Simulation summary

Formula & Symmetry & System & Theory & Remark & Result & measured \\
\hline
SiSn (010) & Amm2, orthorhombic & H-capped slab of thickness 15.0 Å & DFT-PBE & doubtful & electronic DOS in a window of about ±0.2 eV centered on the Fermi energy 0.025 states/eV per atom & - \\
PtLiAgH2 & C2/c & - & DFT (LDA) & - & electronic DOS in a window of about ±0.4 eV centered on the Fermi energy 0.126 states/eV per atom & - \\
CdH2 & Fm-3m & (111) surface, 11.7 Å film & r2SCAN+D3(BJ)-ATM & doubtful: the cells may differ in a second way, such as a distortion that only some of them made, so their differences needn't come from the stated change & specific surface energy -0.15 J m⁻² & - \\
WMoSeTe3 & Imm2, orthorhombic & - & SCAN & doubtful: it includes the strain energy of another functional's geometry & E_form -0.23 eV per atom & - \\
NbWSe4 & C2/m, monoclinic & - & DFT-r2SCAN & - & electronic DOS in a window of about ±0.4 eV centered on the Fermi energy 0.433 states/eV per atom & - \\
Cd2Mg3ZnO6 & Cm, monoclinic & - & MACE-MPA-0 (machine-learned potential) & - & E_form -2.01 eV per atom & - \\
nickel arsenide & - & (11-20)-oriented slab, approx. thickness 7 Å, Fe instead of the outermost Ni & DFT-PBE & - & electronic DOS in a window of about ±0.2 eV centered on the Fermi energy 0.760 states/eV per atom; spin polarisation of the electronic states near the Fermi level -23.65 %; maximum local spin moment 1.648 μ_B & - \\
RhPtO4 & Cmmm, orthorhombic & - & SevenNet-0 (machine-learned potential) & - & volume per atom 11.1 Å³/atom & - \\
zinc-blende aluminum antimonide & - & - & DFT-r2SCAN & - & volume per atom 29.6 Å³/atom & volume = 28.86 Å³/atom (diffraction) \\
In6AlGaN8 & Cm, monoclinic & - & LAK & doubtful: it includes the strain energy of another functional's geometry & mixing energy relative to In3AlN4 and In3GaN4 in the C2/m structure 0.802 meV per atom & - \\
MnW & Pm-3m, cubic & - & SCAN & doubtful & magnetic moment per atom 0.57 μB/atom & - \\
Fe7Ru & P-6m2, hexagonal & - & DFT-r2SCAN & doubtful & a-axis lattice constant 4.958 angstrom; c-axis lattice parameter 3.900 angstrom & - \\
HZO (100) & Pmmn, orthorhombic & 3.6 Å slab & DFT-PBEsol & - & specific surface energy 0.99 J m⁻² & - \\
rhombohedral LaOF & R-3m & (11-20) surface, 6.0 Å film & DFT-PBEsol & - & IP 4.56 eV & - \\
PtAuSn3Ge5 & P1, triclinic & - & DFT-PBEsol & - & Ge–neighbour distance averaged over the 4 closest atoms 2.704 angstrom & - \\
wurtzite zinc oxide (10-10) & - & 14.0 Å slab & HSE06@PBE & - & E_vac − E_CBM 4.80 eV & electron affinity = 4.6 eV ((10-10) face) \\
SnPtS4 & P2/m, monoclinic & - & PET-OMat-S+D3(BJ) (machine-learned potential) & without LO-TO splitting & highest Γ-point phonon frequency 336 1/cm & - \\
Sc2GaAlN4 & I-4, tetragonal & - & PET-OMat-S (machine-learned potential) & - & arithmetic mean of the Voigt and Reuss shear moduli 62.09 GPa; E_Hill 164.3 GPa; elastic constant C11 212.5 GPa; elastic constant C12 125.5 GPa; elastic constant C13 130.6 GPa; elastic constant C33 193.4 GPa & - \\
AgTiGe & P-62m, hexagonal & - & PET-OMat-S (machine-learned potential) & without LO-TO splitting & highest Γ-point phonon frequency 226 1/cm & - \\
SiGeO4 & P1, triclinic & neutral vacant O site (site 2 of 8), 24-atom supercell & DFT-PBEsol & doubtful & largest host-atom relaxation distance 0.577 angstrom & - \\
rock-salt ZrN & Fm-3m & neutral N vacancy, 32-atom cell, N-rich & DFT-PBEsol & doubtful & defect formation enthalpy ΔH_f 3.53 eV & - \\
BiInAsSb (11-20) & R3m, rhombohedral & 8.2 Å slab & DFT (LDA) & doubtful: it includes the strain energy of another functional's geometry & specific surface energy 0.49 J m⁻² & - \\
LiAuSn2 (10-10) & P-3m1, trigonal & 15.0 Å slab & DFT-r2SCAN & doubtful & E_vac − E_F 3.94 eV & - \\
B4 magnesium oxide & - & Fe dopant on a Mg site, 1 in every 18 substituted & PBE+U & - & total spin moment m_s of the cell 4.074 μ_B; maximum local spin moment 3.657 μ_B & - \\
CrMoB4 & Immm, orthorhombic & - & DFT-PBEsol & - & ρ_calc 6.494 g/cm³; mean nearest-neighbour (NN) spacing 1.927 angstrom; a-axis lattice constant 3.006 angstrom; unit-cell parameter b 5.193 angstrom; c-axis lattice parameter 6.263 angstrom; Mo–neighbour distance averaged over the 12 closest atoms 2.341 angstrom & - \\
Sc3Cd2AgSn3 & Amm2, orthorhombic & - & DFT-PBEsol & - & ρ_calc 6.963 g/cm³; mean nearest-neighbour (NN) spacing 2.839 angstrom; a-axis lattice constant 4.266 angstrom; unit-cell parameter b 12.91 angstrom; c-axis lattice parameter 7.132 angstrom; Ag–neighbour distance averaged over the 12 closest atoms 3.105 angstrom & - \\
Ga2AlAsSb2 & F222, orthorhombic & - & DFT-r2SCAN & - & a-axis lattice constant 3.099 angstrom; unit-cell parameter b 7.513 angstrom; c-axis lattice parameter 22.60 angstrom; ρ_calc 6.120 g/cm³; mean nearest-neighbour (NN) spacing 2.710 angstrom; Ga–neighbour distance averaged over the 6 closest atoms 2.880 angstrom & - \\
GaAlSb2 (11-20) & R3m, rhombohedral & 8.8 Å slab & PBE0@PBE & - & E_vac − E_CBM 3.44 eV & - \\
Ti2GaAs3 & P-6m2 & (11-20) surface, 7.2 Å film & PET-OMAD-S (machine-learned potential) & - & specific surface energy 0.99 J m⁻² & - \\
KAgIn2Se2 (11-20) & P-3m1, trigonal & 8.1 Å slab & DFT-PBE & - & IP 3.92 eV & - \\
rock-salt MgS & Fm-3m & As substituting for S, 3.7% As & vdW-DF-cx & - & total spin moment m_s of the cell 0.998 μ_B; maximum local spin moment 0.266 μ_B & - \\
Na2LiN3C3O3 & Cm, monoclinic & - & DFT-PBE & - & volume per atom 13.9 Å³/atom & - \\